## trigonal TaNbCN (No. 156), nitrogen-site selenium, 25% Se
PBEsol results
remark: doubtful: the average over energy may be far from the value at the Fermi level itself, and can even change the other way
density of states within about 0.4 eV of the Fermi energy: 0.452 states/eV per atom

## TaSe2 (P63/mmc), neutral O interstitial, 24-atom cell
PBE+D3(BJ) results
density of states within about 0.4 eV of the Fermi energy: 0.486 states/eV per atom

## trigonal ordered Si<sub>0.125</sub>Ge<sub>0.875</sub> (No. 156), silicon-site arsenic, 1 in 4
PET-MAD-S 1.6 (machine-learned potential) results
substitutional energy: 0.36 eV

## rhombohedral Co<sub>3</sub>GeSnS<sub>2</sub> (No. 166), germanium-site lithium, 1 in 4
PBEsol results
a-axis lattice constant: 5.156 Å
lattice parameter c: 12.91 Å
⟨d<sub>NN</sub>⟩ (dopant site, 8-fold coordination): 2.741 Å
volumetric strain based on volume per atom: 1.102 %

## Ni2H (R-3m), (11-20) surface, 5.1 Å film
PBE results
density of states within about 0.2 eV of the Fermi energy: 1.488 states/eV per atom
spin polarization near the Fermi level: -68.86 %
highest spin magnetic moment among all atomic sites: 0.436 Bohr magnetons

## orthorhombic Ti<sub>8</sub>C<sub>2</sub>SeS (No. 21)
LDA results
atomic volume: 15.2 A^3/atom

## monoclinic ordered Ga<sub>0.5</sub>Al<sub>0.5</sub>Sb (No. 8)
PBE+D3(BJ) results
hole effective mass (harmonic mean over directions): 0.103 m_0

## hexagonal TiMoN<sub>2</sub>(11-20) slab (No. 187), 7.2 Å film
PBE results
surface energy γ: 2.02 J/m²

## perovskite YTiO3 (Pnma), (100) surface, 11.4 Å film
PBE results
surface energy γ: 1.08 J/m²

## In2Ga2As3Sb (Pm)
PET-MAD-S 1.6 (machine-learned potential) results
formation energy from the elements: -0.31 eV atom⁻¹

## monoclinic Al<sub>5</sub>In<sub>3</sub>P<sub>2</sub>As<sub>2</sub>Sb<sub>4</sub> (No. 8)
PBEsol results
formation energy from the elements: -0.19 eV atom⁻¹

## orthorhombic PdSeS (No. 29)
PET-OMAD-S (machine-learned potential) results
atomic volume: 19.8 A^3/atom

## kotulskite (PdTe)
AM05 results
density of states within about 0.4 eV of the Fermi energy: 0.513 states/eV per atom

## rhombohedral GeSiCSn(11-20) slab (No. 160), 5.6 Å film
PBEsol results
WF: 4.84 eV

## monoclinic HfGe<sub>2</sub>Si<sub>3</sub>N<sub>8</sub> (No. 6)
PET-OMat-S (machine-learned potential) results
formation energy from the elements: -0.77 eV atom⁻¹

## thiospinel NiCo<sub>2</sub>S<sub>4</sub>
r2SCAN results
density of states within about 0.4 eV of the Fermi energy: 0.531 states/eV per atom

## GaAlPN (I212121)
GW (G0W0@PBE) results
calculated band-gap energy: 2.45 eV

## orthorhombic MgCdSSe (No. 25), selenium-site phosphorus, 1 in 8
r2SCAN results
calculated maximum bandgap in the neighbourhood of the Fermi energy: 1.305 eV
calculated HOMO-LUMO gap: 0.520 eV

## rhombohedral InGaSSe (No. 160), sheet, 4 layers
PBE+D3(BJ) results
average nearest-neighbour interatomic distance: 2.508 Å
thickness between the outermost atoms: 29.02 Å
average layer-to-layer distance: 8.003 Å

## NiZnSb (F-43m), (110) surface, 10.3 Å film
PBEsol results
average nearest-neighbour interatomic distance: 2.487 Å
z<sub>max</sub> − z<sub>min</sub> of the slab's atomic positions: 8.498 Å
smallest interatomic separation: 2.409 Å

## tetragonal SnSSe(110) slab (No. 109), 5.3 Å film
PBEsol results
conduction band minimum below the vacuum level: 4.72 eV

## cubic IrSi(001) slab (No. 198), 4.7 Å film
HSE06 results
remark: doubtful: the step to a band edge, which was taken from another method's bands, may not hold here
ionization potential: 5.12 eV

## trigonal ordered In<sub>0.25</sub>Ga<sub>0.75</sub>Te (No. 156), tellurium-site chlorine (site 4 of 4), under +2% of biaxial strain in the (0001) plane, 6.25% Cl
HSE03 results
remark: doubtful: the step to a band edge, which was taken from another method's bands, may not hold here
calculated HOMO-LUMO gap: 0.000 eV

## InGa2P3 (P3m1), (11-20) surface, 5.9 Å film
PBEsol+D3 results
ionization potential: 5.37 eV

## barium tin tetrafluoride (P4/nmm, no. 129), two-dimensional structure, 2 ML
HSE06 results
remark: doubtful: the step to a band edge, which was taken from another method's bands, may not hold here
calculated band-gap energy: 4.37 eV

## rhombohedral CdHgSSe (No. 160)
HSE06 results
calculated E<sub>g</sub>^dir: 0.733 eV

## MnPd4Zn (P21/m), (010) surface, 4.1 Å film
PBE results
remark: not the ground state; doubtful
spin polarization near the Fermi level: -5.53 %

## trigonal ordered Hf<sub>0.25</sub>Zr<sub>0.75</sub>Se<sub>2</sub> (No. 164), sheet, 1 layer
PBE+D3(BJ) results
hole effective mass (harmonic mean over directions): 0.172 m_0

## Cr2Br5Cl, sheet
PW91 results
formation energy from the elements: -1.04 eV atom⁻¹

## monoclinic Sn<sub>2</sub>Sb<sub>2</sub>Se<sub>5</sub>(010) slab (No. 8), 8.9 Å film
PBE results
average nearest-neighbour interatomic distance: 2.744 Å
z<sub>max</sub> − z<sub>min</sub> of the slab's atomic positions: 6.177 Å
smallest interatomic separation: 2.566 Å

## orthorhombic Ti<sub>3</sub>NiSi<sub>4</sub> (No. 26)
PBE results
a-axis lattice constant: 3.647 Å
cell parameter along the b axis: 9.616 Å
lattice parameter c: 6.555 Å

## B2 AlRu (No. 221)
r2SCAN results
atomic volume: 13.3 A^3/atom
experiment: volume 13.39 Å³/atom (diffraction)